{"formula": "ZnMnS₂", "sg": "#33", "xc": "DFT-HSE06", "largest atomic magnetic moment [Bohr magnetons]": 4.30, "μ_0M_s [T]": 0.00, "E(lowest non-FM order) − E(FM) [meV per magnetic atom]": -62}
{"formula": "Ti₂VO₆", "sg": "#31", "xc": "r2SCAN+U", "largest atomic magnetic moment [Bohr magnetons]": 0.75, "μ_0M_s [T]": 0.00, "E(lowest non-FM order) − E(FM) [meV per magnetic atom]": -1}
{"formula": "Cr₂SiTe₄", "sg": "#227", "xc": "DFT-r2SCAN", "largest atomic magnetic moment [Bohr magnetons]": 3.45, "μ_0M_s [T]": 0.41, "unsigned degree of spin polarisation at E_F [%]": 53, "E(lowest non-FM order) − E(FM) [meV per magnetic atom]": 33.4}
{"formula": "Fe3Ge4Sb3", "sg": "Im-3m", "xc": "DFT-r2SCAN", "largest atomic magnetic moment [Bohr magnetons]": 0.74, "μ_0M_s [T]": 0.00, "E(lowest non-FM order) − E(FM) [meV per magnetic atom]": -2}
{"formula": "Ac₂Nb₂O₇", "sg": "#227", "xc": "DFT-r2SCAN", "largest atomic magnetic moment [Bohr magnetons]": 0.63, "μ_0M_s [T]": 0.14, "unsigned degree of spin polarisation at E_F [%]": 100, "E(lowest non-FM order) − E(FM) [meV per magnetic atom]": 27}
{"formula": "YCoC", "sg": "#123", "xc": "DFT-r2SCAN", "largest atomic magnetic moment [Bohr magnetons]": 1.31, "μ_0M_s [T]": 0.00, "unsigned degree of spin polarisation at E_F [%]": 0.00, "E(lowest non-FM order) − E(FM) [meV per magnetic atom]": -140}
{"formula": "L12-ordered Fe₃Pt", "measured": "ordered moment = 2.7 μB (Cu3Au type, for Fe, 4.2 K, atomically ordered), saturation moment per atom = 2.15 μB", "xc": "DFT-r2SCAN", "largest atomic magnetic moment [Bohr magnetons]": 3.11, "μ_0M_s [T]": 2.08, "unsigned degree of spin polarisation at E_F [%]": 77, "E(lowest non-FM order) − E(FM) [meV per magnetic atom]": 118}
{"formula": "LaZn₂", "sg": "#191", "xc": "DFT-r2SCAN", "largest atomic magnetic moment [Bohr magnetons]": 0.12, "μ_0M_s [T]": 0.07, "unsigned degree of spin polarisation at E_F [%]": 26}
{"formula": "GdB₃O₆", "sg": "#2", "xc": "DFT-r2SCAN", "largest atomic magnetic moment [Bohr magnetons]": 6.86, "μ_0M_s [T]": 0.00, "E(lowest non-FM order) − E(FM) [meV per magnetic atom]": -1.3}
{"formula": "HfTa₃N₄", "sg": "#187", "xc": "DFT-r2SCAN", "remark": "the magnetic order is undecided", "largest atomic magnetic moment [Bohr magnetons]": 0.02, "μ_0M_s [T]": 0.04, "unsigned degree of spin polarisation at E_F [%]": 0.00, "E(lowest non-FM order) − E(FM) [meV per magnetic atom]": 0.0}
{"formula": "Li₃O₂", "sg": "#194", "xc": "DFT-r2SCAN", "largest atomic magnetic moment [Bohr magnetons]": 0.40, "μ_0M_s [T]": 0.00, "E(lowest non-FM order) − E(FM) [meV per magnetic atom]": -19}
{"formula": "Gd₂RhIrB₄", "sg": "#11", "xc": "r2SCAN+rVV10", "remark": "the magnetic order is undecided", "largest atomic magnetic moment [Bohr magnetons]": 6.98, "μ_0M_s [T]": 1.61, "unsigned degree of spin polarisation at E_F [%]": 14, "E(lowest non-FM order) − E(FM) [meV per magnetic atom]": 4}